formula; space group; case; functional; remark; result; expt.
ZnTe; -; (110) surface plane, 6.5-Å-thick slab; WC; doubtful: it includes the strain energy of another functional's geometry; surface energy σ 0.42 J m⁻²; surface energy 0.56 J/m² ((110) face, fracture energy, fracture experiments)
TaNb2C3; I4/mmm; (001) surface, 13.5 Å film; GGA-PBEsol; -; work function Φ 3.72 eV; -
ordered Sn0.1Ge0.1Si0.8C; No. 21; -; GGA-PBE; -; E_form -0.06 eV atom⁻¹; -
TiTaSi4; No. 22; Ti_Ta^0, 36-atom host supercell; GGA-PBE; -; "mean outward NN displacement Δr around the defect -0.025 Å; largest displacement magnitude among host-lattice atoms 0.049 Å"; -
AlGa2B3N6; No. 8; -; GGA-PBEsol; doubtful; average electron effective mass 0.43 m_0; -
ordered Mg0.8Zn0.2O; No. 12; -; revPBE+U; -; average electron effective mass 0.34 m_0; -
ordered Zr0.5Ti0.5O2; No. 26; -; GGA-PBEsol; -; "calculated max. energy gap near EF 2.795 eV; calculated E_LUMO − E_HOMO 2.795 eV"; Zr0.5Ti0.5O2 (alloy, Pbcn): band gap 3.65 eV (diffuse reflectance at room temperature)
corundum V2O3; R-3c; -; GGA-PBE; doubtful; "density of states within about 0.2 eV of the Fermi energy 0.262 states/eV per atom; spin polarization P close to the Fermi level 36.81 %"; -
ordered Ge0.5Sn0.5O2; No. 65; (100) surface plane, 6.5-Å-thick slab; GGA-PBE; -; CBM depth below vacuum 7.06 eV; -
Fe3Co2; No. 166; (0001) surface plane, 12.3-Å-thick slab; SevenNet-0 (machine-learned potential); -; surface energy σ 2.33 J m⁻²; -
ordered ZrNCl0.75I0.125Br0.125; -; 2D sheet; GGA-PBEsol; -; average electron effective mass 0.31 m_0; -
ordered Ge0.75Si0.25; No. 8; -; GGA-PBEsol; -; "calculated max. energy gap near EF 0.231 eV; calculated E_LUMO − E_HOMO 0.231 eV"; -
γ-TaNO; -; -; HSE06@PBE; -; calculated band gap 3.52 eV; band gap 2.03 eV (powder, optical)
CaCuP; No. 194; -; r²SCAN; -; density of states within about 0.2 eV of the Fermi energy 0.099 states/eV per atom; -
MoSTe; No. 160; 2D sheet, 2L; PET-OMat-S+D3(BJ) (machine-learned potential); -; cleavage energy Ecl 0.68 J m⁻²; -
SnPb3Te4; R3m; Bi substituting for Sn, 1 in 4; GGA-PBEsol; -; "cell length a 9.051 Å; lattice parameter c 11.09 Å; average distance from the dopant site to its 6 nearest neighbors 3.213 Å; atomic volume change ΔΩ/Ω0 0.296 %"; -